Simulation summary

1. Sc4Ni4Ga3Si (space group P2/m): PET-OMat-S (machine-learned potential) V/N 15.1 Å³ per atom
2. Sc3PdAl3Si2 (space group P-62m): r2SCAN+D3(BJ) V/N 16.8 Å³ per atom
3. AgCd2GaSe4 (space group I-42m): r2SCAN+rVV10 V/N 26.4 Å³ per atom
4. HfTi2Ge2 (space group P4/mbm): r2SCAN V/N 16.9 Å³ per atom
5. SrZn3 (space group Pmmn): r2SCAN+SOC V/N 22.3 Å³ per atom
6. In4AsNSb2 (space group Pm): r2SCAN V/N 27.7 Å³ per atom
7. YScO2 (space group R-3m): PBEsol V/N 16.3 Å³ per atom
8. Hf2PtGe2 (space group C2/m): SevenNet-0 (machine-learned potential) V/N 18.1 Å³ per atom
9. Pu2Pt2In (space group P4/mbm): SevenNet-0 (machine-learned potential) (remark: not the ground state) V/N 21.7 Å³ per atom
10. Cu3Zn (space group P63/mmc): PET-MAD-S 1.6 (machine-learned potential) V/N 11.9 Å³ per atom
11. Fe2Pd4SeS3 (space group Cm): PET-OMat-S (machine-learned potential) V/N 15.0 Å³ per atom
12. CaMg2Cu2 (space group C2/m): PBEsol V/N 20.8 Å³ per atom
13. Mg3CdPdPtCu6 (space group R3m): PBEsol V/N 14.6 Å³ per atom
14. La2Bi2O4TeSe (space group Pm): r2SCAN V/N 22.2 Å³ per atom
15. Cd2SnSeS3 (space group P1): PET-OMAD-S (machine-learned potential) V/N 25.5 Å³ per atom
16. BaNi2P4 (space group I4/mmm): PET-OMat-S (machine-learned potential) V/N 17.8 Å³ per atom
17. Mg2Cd3Te5 (space group I-4m2): MACE-MPA-0 (machine-learned potential) V/N 36.0 Å³ per atom
18. Ge6AsNO8F6 (space group R3): r2SCAN+rVV10 V/N 14.9 Å³ per atom
19. FrICl2 (space group R-3m): r2SCAN V/N 37.6 Å³ per atom
20. Ta6InSn (space group Pm-3): vdW-DF3-opt2 V/N 18.4 Å³ per atom
21. CaIr2O6 (space group P-31m): PBEsol (remark: doubtful) V/N 12.7 Å³ per atom
22. PtNiO2 (space group R-3m): PBEsol (remark: not the ground state) V/N 10.4 Å³ per atom
23. honeycomb lithium iridate: r2SCAN+rVV10 V/N 8.8 Å³ per atom
24. anti-CdI2-type ditantalum carbide: HSEsol V/N 13.5 Å³ per atom [observed: volume = 13.77 Å³/atom (293 K, diffraction)]